Computed values

Formula & Space group & Case & lab value & Functional & Result \\
\hline
NaLiS$_2$ & P6$_3$/mmc & - & - & HSE06@PBE & calculated band gap 1.98 eV \\
TaWMo$_2$P$_4$ & Pmm2 & - & - & r2SCAN & average DOS within approximately ±0.2 eV of the Fermi level 0.374 states/eV per atom \\
SiO$_2$ & P6$_2$22 & uniaxial [1$\bar{1}$00] strain of -2.4% & - & non-SCC DFTB (tight binding) & total energy per atom referenced to zero strain 2.831 meV/atom; σ (uniaxial, tension positive) -2.840 GPa \\
CdF$_2$ & - & sheet, strained +1% along both in-plane axes & - & PBE & total energy per atom referenced to zero strain 1.155 meV/atom; average in-plane stress σ$_{2D}$ (+ tensile, − compressive) 0.578 N/m \\
TaNbS$_5$ & Pmn2$_1$ & - & - & PBE & ρ 3.206 g cm⁻³; mean nearest-neighbour distance 2.267 Å; unit-cell edge length a 4.599 Å; b-axis lattice constant 6.734 Å; length of lattice vector c 14.52 Å; avg. 1NN shell distance (S site) 2.518 Å \\
WO$_3$ & Pm$\bar{3}$m & ε$_{biax}$ = +0.5% in the (001) plane & unstrained WO3 (P21/c): volume 13.22 Å³/atom (diffraction) & AM05 & atomic volume 13.9 A^3/atom \\
Hg$_8$S$_7$Se & P3m1 & - & - & MACE-MPA-0 (machine-learned potential) & C44 12.09 GPa \\
HfSiO4 & P-3m1 & - & HfSiO4 (hafnon (zircon structure), I41/amd): formation enthalpy -2050.6 kJ/mol (298 K, drop solution calorimetry) & LAK & formation energy per atom -3.16 eV atom⁻¹ \\
SnGe2N4 & Imma & - & - & PBEsol & longest N–X distance (X = first-shell neighbor) 2.142 Å \\
Mo9PtTiCu & P4mm & on the lattice of Mo9PtNiCu & - & PBE & average DOS within approximately ±0.4 eV of the Fermi level 0.872 states/eV per atom \\
CoNiAl & I4mm & - & - & PBEsol & atomic volume 11.1 A^3/atom \\
HfVTiN$_3$ & P3m1 & lattice fixed to that of HfZrTiN$_3$ & - & PBE & average DOS within approximately ±0.2 eV of the Fermi level 0.556 states/eV per atom \\